K2SI3Br3 (Fmm2) / PET-OMat-S (machine-learned potential) / volume 36.7 Å³ per atom
ZrNbTi2Si4 (Pmmm) / PET-OMat-S (machine-learned potential) / volume 15.9 Å³ per atom
LaYSbBi (R3m), +1% [11-20] uniaxial strain / r2SCAN meta-GGA / volume 33.5 Å³ per atom
ordered Hg0.25Zn0.75S0.5Se0.5 (Pmm2) / Stillinger-Weber (force field) / volume 22.5 Å³ per atom
V-Ru compound VRu3 (Pm-3m) / vdW-DF-C09 / volume 13.4 Å³ per atom
Mg-Pd-Ga compound Mg3Pd4Ga2 (P-3m1), -1.2% (0001) biaxial strain / HSE12 / volume 15.3 Å³ per atom
TaNb2Cr2N5 (Imm2) / MACE-MPA-0 (machine-learned potential) / volume 10.1 Å³ per atom
MgZr2Pt9 (P4/mmm), -1% biaxial strain in the (110) plane / DFT (PBEsol) / volume 15.4 Å³ per atom
ScSeF (C2/m) / SevenNet-0+D3(BJ) (machine-learned potential) / volume 17.9 Å³ per atom
La3Ni2O6 (I4/mmm), -2.4% biaxial strain in the (001) plane / r2SCAN meta-GGA / volume 13.3 Å³ per atom [experiment: unstrained La3Ni2O6 (I4/mmm): volume 13.83 Å³/atom (298 K, diffraction)]
ordered Mg0.2Zn0.8Se0.8Te0.2 (R3m) / DFT (PBEsol) / volume 24.2 Å³ per atom
Hf4C3O (R-3m) / DFT (PBEsol) / volume 12.2 Å³ per atom